compound & space group & case & functional & volume [Å³/atom] & lab value \\
\hline
Ba3AlP3 & Cmce & - & r2SCAN+rVV10 & 30.2 & volume 30.23 Å³/atom (200 K, diffraction) \\
cubic GeAs4Te8 & F-43m, No. 216 & - & r2SCAN+rVV10 & 31.3 & - \\
monoclinic K4Fe4(PO4)5 & Cc, No. 9 & - & r2SCAN+U & 13.7 & - \\
tetragonal Y5Te4Se & I4/m, No. 87 & - & r2SCAN+rVV10 & 27.9 & - \\
hexagonal V2CuC & P63/mmc, No. 194 & - & r2SCAN & 11.3 & - \\
orthorhombic Co8Pt & Cmcm, No. 63 & - & r2SCAN+rVV10 & 11.1 & - \\
cubic Ta2NbOs & Fm-3m, No. 225 & - & r2SCAN & 16.6 & - \\
rhombohedral ZnAlAsSe & R3m, No. 160 & - & r2SCAN & 22.8 & - \\
tetragonal Fe2Ir & I4/mmm, No. 139 & - & r2SCAN & 13.0 & - \\
monoclinic Na3GdI2Br4 & C2, No. 5 & - & r2SCAN & 34.6 & - \\
triclinic Cu7TiV8O32 & P1, No. 1 & - & r2SCAN+U+rVV10 & 10.7 & - \\
orthorhombic ThGe & Pnma, No. 62 & - & r2SCAN & 25.9 & ThGe (Fm-3m): volume 27.45 Å³/atom (diffraction) \\
tetragonal Be36Ge(CN2)35N2 & I-42m, No. 121 & - & r2SCAN & 9.6 & - \\
MnFe3Al4 & P4/mmm & - & r2SCAN & 13.0 & - \\
monoclinic Cd2Si2AsP3 & C2, No. 5 & - & r2SCAN & 21.8 & - \\
orthorhombic CuS & Cmcm & - & r2SCAN & 16.7 & volume 16.71 Å³/atom (8 K, diffraction) \\
Nd2InTe & Cmcm & - & r2SCAN & 31.5 & - \\
hexagonal PmBr3 & P63/mmc, No. 194 & - & r2SCAN+rVV10 & 38.7 & - \\
orthorhombic Sr3CaO4 & Cmmm, No. 65 & - & r2SCAN & 16.3 & - \\
rhombohedral Tl2Mg(CO3)2 & R-3m, No. 166 & - & r2SCAN+rVV10 & 13.5 & - \\
trigonal Sc9Al3N2 & P-3m1, No. 164 & - & r2SCAN & 18.5 & - \\
hexagonal Y3GeN2 & P63/mmc, No. 194 & - & LDA & 16.8 & - \\
GaAs & - & - & HSE06 & 22.9 & volume 22.59 Å³/atom (diffraction) \\
orthorhombic CaU2O6 & Immm, No. 71 & - & r2SCAN & 12.8 & - \\
tetragonal BiCu3Se4 & I-42m, No. 121 & - & r2SCAN+rVV10 & 23.0 & - \\
orthorhombic YCd3 & Cmcm, No. 63 & - & PBEsol & 22.5 & volume 23.13 Å³/atom (diffraction) \\
cubic K30NaCuF32 & Pm-3m, No. 221 & ISPIN = 1 & PBE0 & 18.9 & - \\
cubic Ta3Ga2N & P4132, No. 213 & - & r2SCAN & 14.2 & - \\
A15 V3As & - & - & r2SCAN & 13.0 & - \\
orthorhombic Sr8Nb8O24N & Pmm2, No. 25 & ISPIN = 1 & r2SCAN & 12.9 & - \\
tetragonal Ag2MgSiTe4 & I-4, No. 82 & - & HSE06 & 31.4 & - \\
hexagonal Dy4SeS3 & P63/mmc, No. 194 & - & r2SCAN & 21.6 & - \\